DFT results

sX-LDA gives a neutral I vacancy (next to 1 Ga, 3 In and 2 Na) in NaIn2GaI4 (P2/m) (32-atom cell) (remark: doubtful: a hybrid seldom loses a moment, so this one has probably kept a false state from its start) a calculated widest gap near the Fermi level of 1.134 eV, a calculated gap between filled and empty levels of 0.000 eV, a net spin moment of the cell of 0.000 μB and a largest spin moment on one atom of 0.000 μB.
HISS predicts that the V_O[0] defect (site 5 of 6) in magnesium cadmium zinc oxide (MgCdZn4O6) (Pm) (24-atom supercell) has a calculated widest gap near the Fermi level of 2.373 eV and a calculated gap between filled and empty levels of 2.373 eV.
HSE gives the Hf_Sc defect (next to 5 Br and 1 Co) in scandium cobalt bromide (Sc7CoBr12) (R-3) (14.3% Hf doping) a calculated widest gap near the Fermi level of 1.728 eV, a calculated gap between filled and empty levels of 1.348 eV, a net spin moment of the cell of 1 μB and a largest spin moment on one atom of 0.661 μB.
rVV10 gives the V_Ga[0] defect (site 1 of 3) in gallium(II) sulfide (C2/m) (36-atom supercell) a calculated widest gap near the Fermi level of 0.730 eV and a calculated gap between filled and empty levels of 0.000 eV. Experiment gives undoped GaS (P63/mmc) a band gap of 2.53 eV.
r2SCANh predicts that Hg2Zn4S5Se (P3m1) has a calculated widest gap near the Fermi level of 1.660 eV and a calculated gap between filled and empty levels of 1.660 eV.
HSE predicts that the As_Ag defect in silver aluminium sulfide (P3m1) (1 of 9 replaced) has a calculated widest gap near the Fermi level of 1.201 eV, a calculated gap between filled and empty levels of 0.864 eV, a net spin moment of the cell of 2 μB and a largest spin moment on one atom of 0.578 μB. As measured, undoped AgAlS2 (I-42d) has a band gap of 3.13 eV (single crystal, room-temperature gap).
LDA predicts that the Si_Al defect (next to 1 As and 3 P) in Al3B2P4As (Cm) (1 of 21 replaced) has a calculated widest gap near the Fermi level of 0.539 eV and a calculated gap between filled and empty levels of 0.000 eV.
HSEsol predicts that H substituting for O (3-fold site) in M-type LuTaO4 (C2/c) (12.5% H) has a calculated widest gap near the Fermi level of 3.547 eV, a calculated gap between filled and empty levels of 1.641 eV, a net spin moment of the cell of 1 μB and a largest spin moment on one atom of 0.647 μB.